{"formula": "AuLi2AsO4", "sg": "P-42m", "xc": "GGA-PBEsol", "remark": "without LO-TO splitting", "maximum zone-center phonon frequency (no LO-TO splitting) [cm⁻¹]": 744}
{"formula": "monoclinic ordered Mg₀.₃₇₅Zn₀.₆₂₅O", "sg": "Pm", "case": "under uniaxial strain of +2% in the [001] direction, other dimensions fixed", "xc": "LDA", "me* [m0]": 0.23}
{"formula": "monoclinic Cd₈S₄Se₃Te", "sg": "Pm", "case": "uniaxial strain ε = +1% along [001]", "xc": "Stillinger-Weber (force field)", "volume [Å3/atom]": 27.1}
{"formula": "hcp Ni", "sg": "P63/mmc", "case": "-1.6% biaxial strain in the (11-20) plane", "measured": "unstrained Ni (Fm-3m): density = 8.9 g/cm³ (fibre); unstrained Ni (α, hcp, P63/mmc): a = 2.5, c = 4.09 Å", "xc": "GGA-PBEsol", "a-axis lattice constant [angstrom]": 2.427, "cell length c [angstrom]": 3.950, "density ρ [g/cm³]": 9.522, "average distance from each atom to its closest neighbor [angstrom]": 2.425, "shortest Ni nearest-neighbour distance [angstrom]": 2.425, "distance from nickel to the furthest atom in its first coordination sphere [angstrom]": 2.486}
{"formula": "MgZnSi2O6", "sg": "R3", "xc": "HSE06", "calculated Eg [eV]": 6.65}
{"formula": "Pt2Mo-type VNi₂", "sg": "Immm", "case": "biaxial ε∥ = -0.75%, (010) plane", "measured": "unstrained VNi2 (Immm): volume = 11.57 Å³/atom (diffraction)", "xc": "MEAM (force field)", "remark": "doubtful: it relaxed to a cell whose proportions differ from the given one's by over 8%", "volume [Å3/atom]": 12.0}
{"formula": "trigonal TiCoNiSi₆", "sg": "P3m1", "case": "uniaxial strain ε = -1% along [1-100]", "xc": "AM05", "calculated Eg [eV]": 0.00}
{"formula": "rhombohedral ordered Sc₀.₅In₀.₅N", "sg": "R-3m", "case": "+2.4% (0001) biaxial strain, out-of-plane dimension fixed", "xc": "PET-OMAD-S (machine-learned potential)", "remark": "without LO-TO splitting", "maximum zone-center phonon frequency (no LO-TO splitting) [cm⁻¹]": 540}
{"formula": "monoclinic ordered MoSe₁.₇₅S₀.₂₅", "sg": "Cm", "xc": "GGA-PBEsol", "remark": "doubtful: it includes the strain energy of another functional's geometry", "E_form [eV atom⁻¹]": -0.69}
{"formula": "rutile WO2", "sg": "P42/mnm", "case": "+2.4% biaxial strain in the (001) plane", "xc": "RPBE", "remark": "doubtful", "near-Fermi-level density of states (DOS, window half-width ≈ 0.2 eV) [states/eV per atom]": 0.233}
{"formula": "hexagonal SmCo₂Al₃", "sg": "P6/mmm", "xc": "GGA-PBEsol", "remark": "doubtful: the run may have ended in a false, metastable or unconverged electronic or spin state", "total magnetic moment per atom [μB/atom]": 1.01}
{"formula": "cubic TiLi₂Al", "sg": "Fm-3m", "xc": "MACE-MPA-0 (machine-learned potential)", "bulk modulus B0 [GPa]": 53}
{"formula": "tetragonal ordered Ge₀.₂₅Si₀.₇₅", "sg": "P-4m2", "xc": "B3LYP", "calculated Eg [eV]": 1.67}
{"formula": "trigonal Ga₂AlAsSb₂", "sg": "P3m1", "xc": "GGA-PBEsol", "a-axis lattice constant [angstrom]": 4.235, "cell length c [angstrom]": 10.35, "density ρ [g/cm³]": 5.010, "average distance from each atom to its closest neighbor [angstrom]": 2.554, "shortest Sb nearest-neighbour distance [angstrom]": 2.613, "distance from antimony to the furthest atom in its first coordination sphere [angstrom]": 2.648}
{"formula": "rhombohedral ordered GaP₀.₅Sb₀.₅", "sg": "R3m", "xc": "PET-OMat-S (machine-learned potential)", "volume [Å3/atom]": 25.4}
{"formula": "Ba", "sg": "Fm-3m", "measured": "Ba (Im-3m): density = 3.595 g/cm³ (293 K)", "xc": "GGA-PBEsol", "density ρ [g/cm³]": 3.872, "average distance from each atom to its closest neighbor [angstrom]": 4.367, "a-axis lattice constant [angstrom]": 6.176, "mean distance between the barium site and the 12 closest atoms [angstrom]": 4.367}
{"formula": "orthorhombic CoNiC₂", "sg": "Amm2", "xc": "MACE-MPA-0 (machine-learned potential)", "lowest Γ-point phonon frequency excluding acoustic modes (imaginary reported as negative) [cm⁻¹]": -81.49}
{"formula": "tetragonal ordered Sn₀.₂₅Ge₀.₇₅", "sg": "P-4m2", "case": "+2% (110) biaxial strain, out-of-plane dimension fixed", "xc": "GGA-PBEsol", "average distance from each atom to its closest neighbor [angstrom]": 2.562, "shortest Sn nearest-neighbour distance [angstrom]": 2.650, "distance from tin to the furthest atom in its first coordination sphere [angstrom]": 2.650}
{"formula": "W2NbGeSi5", "sg": "Cm", "xc": "MACE-MPA-0 (machine-learned potential)", "Hill-averaged shear modulus GH [GPa]": 157.4, "Hill Young's modulus EH [GPa]": 387.1, "isotropic Poisson ratio (VRH)": 0.229, "isotropic aggregate VP [km/s]": 7.129, "polycrystalline transverse sound velocity [km/s]": 4.225, "Debye temperature from elastic constants [K]": 576.8}
{"formula": "orthorhombic Si₂GeO₆", "sg": "C222", "case": "biaxial ε∥ = +2%, (001) plane", "xc": "r²SCAN", "me* [m0]": 0.53}
{"formula": "monoclinic Cu₂InGaO₄", "sg": "P2/m", "case": "uniaxial strain ε = -3% along [100]", "xc": "LDA", "lowest Γ-point phonon frequency excluding acoustic modes (imaginary reported as negative) [cm⁻¹]": 45.25}
{"formula": "In3GaN4", "sg": "Pm", "case": "-1.5% biaxial strain in the (001) plane", "xc": "r²SCAN", "calculated Eg (direct) [eV]": 0.248}
{"formula": "TiSiC2", "sg": "P3m1", "case": "at 6 GPa", "xc": "GLLB-SC", "hole eff. mass (directional harmonic avg.) [m0]": 0.691}
{"formula": "V2SeTe", "sg": "C2/m", "xc": "PW91", "near-Fermi-level density of states (DOS, window half-width ≈ 0.2 eV) [states/eV per atom]": 0.966, "near-EF spin polarization [%]": 54.76, "maximum local spin moment [μ_B]": 2.021}